DFT results

Q: What does hybrid DFT (HSE06) give for the (100) surface of TaYN$_{2}$O in Pnma, orthorhombic (11.4 Å film)?
A: The calculated band-gap energy is 3.19 eV.
When bulk TaYN2O (alloy, Pnma) is measured, the band gap is 2.1 eV (diffuse reflectance).

Q: What does DFT (r2SCAN) give for GaFe$_{6}$Ge in P4/mmm, tetragonal?
A: The density of states within about 0.4 eV of the Fermi energy is 0.758 states/eV per atom, the spin polarisation near the Fermi level is -49.78 % and the largest atomic spin magnetic moment is 2.553 Bohr magnetons.